Computed values

- ScInZnSe3 (space group Cmcm), (110) surface, film thickness 11.2 Å: r²SCAN γ_surf 0.43 J m⁻²
- MnPt7Ge2 (space group I4/mmm): PBEsol+DMFT largest paramagnetic-state d-shell local moment at long times 4.110 μ_B, max. instantaneous d moment 4.196 μ_B
- NiSbTe (space group P2_13): HSE06 (remark: doubtful: it includes the strain energy of another functional's geometry) enthalpy of formation -0.26 eV per atom
- Ti2MoPd (space group Fm-3m), (110) surface, film thickness 11.0 Å: HSE12s E_vac − E_F 4.44 eV
- Ba2CdB2O6, thin film exposing the (100) face, ~8 Å thick, outermost Ba replaced by Sr: HSE12s computed band gap E_g 4.44 eV
- HfTa2WSi2 (space group Fmm2), silicon-site germanium, 1 in every 12 substituted: rMS-RPBEl density of states within about 0.4 eV of the Fermi energy 0.596 states/eV per atom
- TlAsSe3 (space group P21), neutral As vacancy, 40-atom cell, from the pure elements: r²SCAN+SOC (remark: doubtful: it includes the strain energy of another functional's geometry) formation energy E_f 1.15 eV
- CaAgZn4 (space group F-43m), neutral calcium antisite on the silver site, periodic cell with 24 atoms: r²SCAN density of states within about 0.4 eV of the Fermi energy 0.346 states/eV per atom
- Pd2AgSn2 (space group P-3m1), (10-10) surface, film thickness 11.8 Å: r²SCAN density of states within about 0.2 eV of the Fermi energy 0.375 states/eV per atom
- coesite (SiO2), silicon-site ytterbium (site 1 of 2), 1 in every 8 substituted: r²SCAN total magnetization of the cell 2 μ_B, largest atomic spin magnetic moment 1.071 μ_B
- Ti8Ta2Al4C5Cl (space group Cm), dopants far apart: PBEsol (remark: doubtful: the reference from which the result counts may be unsound) energy of the pair relative to the two isolated defects 0.299 eV
- Pt4Pd5Zn (space group Pmmm): PET-MAD-S 1.6 (machine-learned potential) shear modulus (VRH average) 39.46 GPa, VRH Young's modulus 110.5 GPa, ν_H 0.401, polycrystalline longitudinal sound velocity 3.944 km s⁻¹, speed of sound (shear waves, polycrystal) 1.605 km s⁻¹, Debye characteristic temperature from elastic data 219.7 K
- Ni2AuAgSn4 (space group C2/m), (010) surface, 6.1 Å film: PBEsol density of states within about 0.2 eV of the Fermi energy 0.560 states/eV per atom
- OsO2Cl2 (space group Fmmm): r²SCAN+D3(BJ) (remark: doubtful: the average over energy may be far from the value at the Fermi level itself, and can even change the other way) density of states within about 0.4 eV of the Fermi energy 0.642 states/eV per atom
- Mo3GeSi5 (space group Imm2): r²SCAN V/N 13.6 Å³ per atom
- TaV2N (space group C2/m), (010) surface, 8.7 Å film: PBEsol γ_surf 2.55 J m⁻²
- ScAgZn2 (space group F-43m), Pd substituting for Ag, 1 in 8: HSE06 substitutional energy -1.31 eV
- Cs2CoSe2F (space group P-3m1): r²SCAN+rVV10 (remark: doubtful) harmonic mean of the directional hole effective masses 1.359 m_e
- FeSb2 (space group Pnnm): PBEsol a-axis lattice constant 5.774 Å, unit-cell parameter b 6.429 Å, lattice parameter c 3.119 Å, mass per unit volume 8.589 g/cm³, avg. NN distance r_NN 2.525 Å, min. internuclear distance 2.525 Å [experiment: a = 5.828, b = 6.533, c = 3.196 Å (300 K, synchrotron powder diffraction, on the paper's own axes), density 8.154 g/cm³ (loellingite, 298 K)]
- VPt4S3Se7 (space group Cm), free-standing 2D crystal, 2 ML: r²SCAN+D3(BJ) magnetization M 0.07 μB per atom
- ordered RuGe0.5Sn0.5 (space group P4/mmm), (110) surface, film thickness 6.5 Å: PBEsol E_vac − E_F 4.71 eV
- GdGa2 (space group P6/mmm), (11-20) surface, 6.3 Å film: HSE06 density of states within about 0.2 eV of the Fermi energy 0.602 states/eV per atom, DOS spin polarization near E_F 20.51 %, largest atomic spin magnetic moment 7.260 μ_B
- SrAgBi (space group R-3m), (11-20) surface, film thickness 10.0 Å: BLYP (remark: doubtful: it includes the strain energy of another functional's geometry) γ_surf 0.44 J m⁻²
- Zr3SnO8 (space group P-43m), tin-site gallium, 1 in every 4 substituted: AM05 total magnetization of the cell 0.905 μ_B, largest atomic spin magnetic moment 0.060 μ_B
- Cd3Zn2S2Te3 (space group Imm2), (100) surface, film thickness 6.4 Å: LDA conduction band minimum below the vacuum level 4.28 eV
- MgRh2Si (space group P4/mmm): mBEEF density of states within about 0.4 eV of the Fermi energy 0.341 states/eV per atom
- Hf5VRu4 (space group P4/mmm), (110) surface, film thickness 6.8 Å: PET-OMat-S (machine-learned potential) γ_surf 2.04 J m⁻²
- Bi3InS6 (space group Cm): DD-RSH-CAM computed widest band gap in the vicinity of the Fermi level 1.502 eV, computed energy separation between the highest filled and lowest empty states 1.502 eV
- LaNi4Ge2 (space group I4/mcm), (101) surface, film thickness 5.2 Å: HSE06 density of states within about 0.2 eV of the Fermi energy 0.416 states/eV per atom
- AgCu2AsS4 (space group Pmn21): HSEsol median optical transition energy E_med 4.958 eV
- hexagonal WN (space group P-6m2), tungsten-site rhodium, 1 in every 18 substituted: vdW-DF3-opt1 (remark: doubtful: it includes the strain energy of another functional's geometry) substitutional energy 0.04 eV
- Sc4Te4Se (space group C2/m), tellurium-site iodine (5-fold site), 1 in every 12 substituted: r²SCAN+SOC density of states within about 0.4 eV of the Fermi energy 0.476 states/eV per atom